formula, symmetry, case, functional, remark, result, expt.
Ta₃NaRb₂O₉, P3̄m1, -, DFT (PBEsol), doubtful, hole effective mass m_h* harmonically averaged over directions 1.471 m₀, -
Zr₂Si (dizirconium silicide), I4/mcm, "+2.4% uniaxial deformation along [110], cell otherwise fixed", vdW-DF-C09, -, average DOS within approximately ±0.2 eV of the Fermi level 0.525 states/eV per atom, -
Pb₄GeS₅, I4, -1.6% (001) biaxial strain, r2SCAN meta-GGA, -, onset of the high-absorption region (α ≥ 10/μm) 1.687 eV; reflectance (589 nm) 44.50 %; index of refraction n for 589 nm light 4.764; absorption index k at 589 nm 1.052; index of refraction n for 193 nm light 1.064; absorption index k at 193 nm 1.850, -
MgAu₃, I4/mmm, -, EAM (force field), -, Hill shear modulus 20.65 GPa; Young's modulus E in the Hill approximation 58.89 GPa; elastic stiffness constant C11 140.9 GPa; elastic stiffness constant C12 131.8 GPa; elastic stiffness constant C13 122.5 GPa; elastic stiffness constant C33 150.7 GPa, -
PbHgS2, P4/mmm, on the lattice of PbCdS2, DFT-LDA, -, average DOS within approximately ±0.2 eV of the Fermi level 0.225 states/eV per atom; ⟨v_F⟩ 7.571 10⁵ m/s, -
Li₃TaO₄ (lithium orthotantalate), I4̄3m, -, r²SCAN+rVV10, -, calculated energy gap 4.92 eV, "Li3TaO4 (alloy, Fm-3m): band gap = 4.65 eV"
B2 InRh, -, +1% (110) biaxial strain, GW (G0W0@PBE), -, average DOS within approximately ±0.2 eV of the Fermi level 0.591 states/eV per atom; ⟨v_F⟩ 3.785 10⁵ m/s, -
YIn₃Sc₂Sb₆, P3m1, -, MACE-MPA-0 (machine-learned potential), -, bulk modulus 51 GPa, -
BeAs2, C2/c, -1.6% biaxial strain in the (001) plane, r2SCAN meta-GGA, -, mean atomic volume 18.6 Å^3/atom, -
WZr₆Sb₂, P6̄2m, -, PET-OMat-S (machine-learned potential), -, bulk modulus 108 GPa, -
SiSSe, P21/c, +2% uniaxial strain along [001], LC-ωPBE, -, calculated lowest direct bandgap 8.982 eV; median energy of optical excitations 13.12 eV, -
CoCu2Ti4, R-3m, -, r2SCAN meta-GGA, -, average DOS within approximately ±0.2 eV of the Fermi level 0.854 states/eV per atom, -
Sm₂CN₂O₂, P3̄m1, -, OFR2, -, magnetization M 1.43 Bohr magnetons per atom, -
Mn₃CdSe₂Te₂, R3m, -, DFT-LDA, not the ground state, average DOS within approximately ±0.2 eV of the Fermi level 0.370 states/eV per atom; spin polarization P close to the Fermi level -77.96 %; maximum site-projected spin moment 4.763 μ_B, -
ZnNiCoZr, F222, +1.5% (110) biaxial strain, r2SCAN meta-GGA, -, longest Co–neighbour distance in the first coordination sphere 2.632 Å; strain component in the direction normal to (110) -1.369 %, -
TlErS₂, R3̄m, -, r2SCAN meta-GGA, -, formation energy per atom -1.86 eV atom⁻¹, -
Ga₄Mn, Im3̄m, -, rVV10, not the ground state, average DOS within approximately ±0.2 eV of the Fermi level 0.420 states/eV per atom; spin polarization P close to the Fermi level 49.07 %; maximum site-projected spin moment 0.668 μ_B, "ordered moment = 0.8 μB (cubic PtHg4 type, for Mn, 1.5 K, neutron powder diffraction)"
Y4Zn4AlPb, P4/m, -, r2SCAN meta-GGA, -, average DOS within approximately ±0.2 eV of the Fermi level 0.529 states/eV per atom, -
NbSi5CGe5, P3m1, -, r2SCAN meta-GGA, -, mean atomic volume 19.9 Å^3/atom, -
V₅NbC₃, P31m, -, PET-OMAD-S (machine-learned potential), without LO-TO splitting, highest phonon wavenumber at q = 0 (without LO–TO splitting) 737 cm^-1, -
C₇H₆N₄S₃, P1̄, -, HSE06+D3, -, electron effective mass 2.48 m₀, -
SnZrHf₂S₈, P1, ordered variant in Cm, rev-vdW-DF2, -, relative energy E_rel (reference: C2/m ordering) 2.473 meV/atom, -
Li2MnCl4, I-4, spins parallel, PBEsol+U, -, maximum site-projected spin moment 4.573 μ_B, -
LaTaO₄ (lanthanum tantalate), I4₁/a, under 20 GPa pressure, HSE06 hybrid DFT, -, calculated energy gap 6.13 eV, -